Within MACE-MPA-0+D3(BJ) (machine-learned potential), Ga1 In1 N4 Y2 in R3m is found to have a lowest optical-branch frequency at the BZ center (negative for an imaginary mode) of 49.43 cm⁻¹. Within PBE, Ba1 Ca1 O6 P1 Y1 in F-43m is found to have a mean atomic volume of 12.6 A^3/atom. Se10 Ta3 V1 in Cm (biaxial ε$_{∥}$ = +2%, (001) plane) was studied in PBEsol, where its mean atomic volume equals 28.7 A^3/atom. Within LDA, N1 O2 Sb1 Sr1 in I4/mcm is found to have a calculated E$_{gap}$ of 0.00 eV. Ba3 Hf2 O9 Zr1 in P4/mmm was studied in r²SCAN+rVV10 (remark: doubtful: it includes the strain energy of another functional's geometry), where its E$_{form}$ equals -3.79 eV/atom. As1 In7 P6 in R3m (biaxial ε$_{∥}$ = -0.8%, (0001) plane) was studied in PBEsol, where its mean atomic volume equals 25.5 A^3/atom. K2 O3 V1 in Cmcm was studied in PBE+U, where its largest local magnetic moment (spin contribution) equals 1.060 μ_B. Within LDA, ordered ReS₀.₅Te₁.₅ in P3̄m1, trigonal is found to have a density of states within about 0.4 eV of the Fermi energy of 0.708 states/eV per atom. rutile titanium(IV) oxide (biaxial ε$_{∥}$ = +3%, (110) plane) was studied in Buckingham (force field), where its mean atomic volume equals 10.6 A^3/atom. In the lab, unstrained TiO2 (P42/mnm) shows a volume of 10.38 Å³/atom (diffraction). Cd1 Mn1 O2 in R-3m (biaxial ε$_{∥}$ = +2.4%, (0001) plane) was studied in PBEsol (remark: doubtful), where its density of states within about 0.2 eV of the Fermi energy equals 0.146 states/eV per atom and its spin polarization P close to the Fermi level equals 85.04 %. Within mBJ, Ga2 O6 Sc1 Y1 in R3 (remark: doubtful) is found to have a hole conductivity effective mass (directional harmonic mean) of 2.474 m0. Within r2SCAN, tantalum dioxide bromide in P4/mmm is found to have a mean atomic volume of 19.7 A^3/atom.